Computed values

O3-NaCoO2 (R-3m) was studied in DFT (PBE), where its volume equals 9.6 Å^3/atom.
ordered Cd0.5Zn0.5S (#46) ((100) biaxial strain, ε = -3%) was studied in PET-OMat-S+D3(BJ) (machine-learned potential), where its volume equals 21.5 Å^3/atom.
WHf2SiO8 (#6) was studied in PET-OMat-S (machine-learned potential), where its volume equals 11.5 Å^3/atom.
Within SevenNet-l3i5 (machine-learned potential), NbO2 (#12) ((100) biaxial strain, ε = +1.2%) is found to have a volume of 14.1 Å^3/atom. Experimentally, unstrained NbO2 (I41/a) has a volume of 11.72 Å³/atom (diffraction).
Within MACE-MPA-0 (machine-learned potential), RuCrCN (#186) (pressure: 5 GPa) is found to have a volume of 8.5 Å^3/atom.
ordered Ga0.75Al0.25N (#6) (Pm configuration, 38% heteroatomic pairs) was studied in PBE+D3(BJ), where its volume equals 11.3 Å^3/atom.
Within MACE-MPA-0 (machine-learned potential), rutile SnO2 (P42/mnm) (+1.5% uniaxial strain along [001]) is found to have a volume of 12.6 Å^3/atom. In the lab, unstrained SnO2 (P42/mnm) shows a volume of 11.97 Å³/atom (diffraction).
Within CHGNet 0.3.0 (machine-learned potential), Sc3InN4 (R-3m) (+0.75% uniaxial strain along [1-100]) is found to have a volume of 11.9 Å^3/atom.